ZnPbSeTe (space group R3m) was studied in MACE-MPA-0 (machine-learned potential), where its formation energy equals -0.38 eV per atom. Within PBE+D3(BJ), wurtzite CdSe (space group P63mc) is found to have a formation energy of -0.55 eV per atom. In experiments on it, the formation enthalpy is -141.9 kJ/mol, or -0.7353 eV/atom (α, 298.15 K, from vapour pressure at 813-1013 K, Knudsen effusion). Within AM05, Ni7Pd (space group Fm-3m) (remark: doubtful: it includes the strain energy of another functional's geometry) is found to have a formation energy of 0.03 eV per atom. Within LAK, HfTi₃VN₅ (hafnium titanium vanadium nitride) (space group Cm) (remark: doubtful: it includes the strain energy of another functional's geometry) is found to have a formation energy of -1.67 eV per atom. ordered GaP₀.₈₇₅As₀.₁₂₅ (space group Cm) was studied in PBE (remark: doubtful: it includes the strain energy of another functional's geometry), where its formation energy equals -0.28 eV per atom. PdGeAs (space group F-43m) was studied in PBE, where its formation energy equals -0.19 eV per atom. Within LDA, CdGeTe₂ (space group I4/mcm) (remark: doubtful: it includes the strain energy of another functional's geometry) is found to have a formation energy of 0.08 eV per atom. tungsten trisulfide (space group P6/mmm) was studied in PET-OMat-S (machine-learned potential), where its formation energy equals -0.05 eV per atom. Within r²SCAN, SiPb (space group I4̄m2) (remark: doubtful: it includes the strain energy of another functional's geometry) is found to have a formation energy of 0.60 eV per atom. Within LDA, CaCu5-type Ni₅Y (remark: doubtful) is found to have a formation energy of -0.35 eV per atom. Measurements on Ni5Y (P6/mmm) find a formation enthalpy of -204.6 kJ/mol (298 K, experimental value quoted from Pasturel et al.). Within r²SCAN+D3(BJ), intermetallic AgSn (space group R3̄m) (remark: doubtful: it includes the strain energy of another functional's geometry) is found to have a formation energy of 0.11 eV per atom. Within PBE+D3(BJ), GaBNP (space group P-6m2) is found to have a formation energy of -0.07 eV per atom.